HSE06 run on Ti2NbRu3 (P4/mmm), (110) surface, 8.7 Å film (remark: doubtful: it includes the strain energy of another functional's geometry) finished: surface energy σ = 2.65 J/m^2
PBEsol run on Ru6 Ti5 W1 (001) (Immm), film 6.5 angstroms in thickness finished: surface energy σ = 2.67 J/m^2
HSE06 run on BaEu2NiO5 (Immm), La substituting for Ba, 1 in 4 (remark: doubtful) finished: total spin moment per cell = 57 μ_B
HSE06 run on NbSeO5 (P1), Ta substituting for Nb (6-fold site), 1 in 4 finished: substitution energy = -0.66 eV
PBEsol run on Al1 Ru4 Ta3 (110) (P4/mmm), film 8.6 angstroms in thickness finished: surface energy σ = 2.55 J/m^2
PBEsol run on Cu1 Pd3 (Pm-3m) finished: atomic volume = 13.8 A^3/atom
PBEsol run on D019 WIr3 (P6_3/mmc) finished: lattice parameter a = 5.493 Å, lattice parameter c = 4.387 Å [expt.: a = 5.496, c = 4.39 Å (diffraction)]
PBEsol run on Sn2 Sr1 Te3 (11-20) (P-3m1), film 6.8 angstroms in thickness finished: surface energy σ = 0.53 J/m^2
PBEsol+D3(BJ) run on Bi2 Br1 Cl1 O2 (P4mm), two-dimensional crystal, 1L nanosheet finished: ionisation energy = 7.56 eV
HISS run on wolframite-type scandium orthoniobate, rhenium incorporated on the niobium sublattice (Re_Nb), with 25% rhenium (remark: doubtful) finished: computed widest DOS gap near the Fermi level EF = 2.629 eV [expt.: undoped ScNbO4 (monoclinic wolframite-type, P2/c): band gap 4.8 eV (powder, UV-vis diffuse reflectance)]
mTASK run on Cd1 S1 Se1 Te1 Zn2 (Cm) finished: average electron effective mass = 0.18 mₑ
PBEsol run on Al2 Au3 Zr1 (P6_3/mmc), platinum incorporated on the gold sublattice (Pt_Au) (11-fold site), 1 of 18 replaced finished: DOS within ~0.4 eV of EF = 0.421 states/eV per atom
HSE03+SOC run on S2 Te1 Zn3 (P6_3mc) finished: computed minimum direct band gap = 0.714 eV, harmonic average of the effective mass of holes over crystal directions = 0.264 mₑ
PBEsol run on Al1 Ga1 Hf1 (P4/nmm) finished: formation energy from the elements = -0.41 eV per atom
MS-PBEl run on Al1 As2 In1 (Amm2) finished: DOS within ~0.4 eV of EF = 0.334 states/eV per atom
r²SCAN run on In4 Pd5 Sc1 (P4/mmm) finished: lattice parameter a = 3.306 Å, lattice parameter c = 16.05 Å